V3Ni2 (I4/mmm), +2% uniaxial strain parallel to [001] | PET-OMat-S (machine-learned potential) (remark: without LO-TO splitting) | highest-frequency Γ mode without LO–TO splitting: 283 cm⁻¹
In3AlGa2P5Bi (Cm) | r2SCAN | highest Γ-point phonon frequency of the simulation cell: 410.6 cm⁻¹ | ΔE_mix vs. Cm In3Al3P5Bi and Cm In3Ga3P5Bi: -10.45 meV/atom
TiAgAl6 (P4/mmm) | EAM (force field) (remark: doubtful: the cell is unstable against strain in DFT) | VRH shear modulus G: 23.40 GPa | Young's modulus E in the Hill approximation: 63.53 GPa | elastic constant C11: 96.25 GPa | elastic constant C12: 62.04 GPa | elastic constant C13: 63.31 GPa | elastic constant C33: 99.76 GPa
YTeF (P4/nmm) | AM05 | calculated E_gap: 0.19 eV
beta-SrCN2 (R-3m) | PBEsol | V/N: 16.9 Å3/atom [experiment: volume 17.12 Å³/atom (293 K, diffraction)]
Ba2CrNbS6 (Fm-3m) | LAK (remark: not the ground state; doubtful: it includes the strain energy of another functional's geometry) | enthalpy of formation: -1.59 eV atom⁻¹
Li2MgBr4 (Cmmm) | HSE06 | calculated E_gap: 5.83 eV
C3GeSi10 (R3m) | MACE-MPA-0 (machine-learned potential) | frequency of the lowest Γ-point optical mode (negative values denote imaginary frequencies): 50.77 cm⁻¹
AgCd2AlSe4 (I-42m) | vdW-DF-cx | calculated minimum vertical band gap: 0.744 eV
ordered GaTe0.75Se0.25 (P3m1) | TASK (remark: doubtful) | average electron effective mass: 0.22 m₀
anatase-type ZrO2 (I41/amd), +2.4% biaxial strain in the (110) plane, other dimensions held | CAM-B3LYP | calculated minimum vertical band gap: 8.824 eV [experiment: unstrained ZrO2 (monoclinic, P21/c): smallest direct gap 5.3 eV (electron energy loss spectroscopy)]
Sr4As2HBr (R-3m) | r2SCAN | average electron effective mass: 0.70 m₀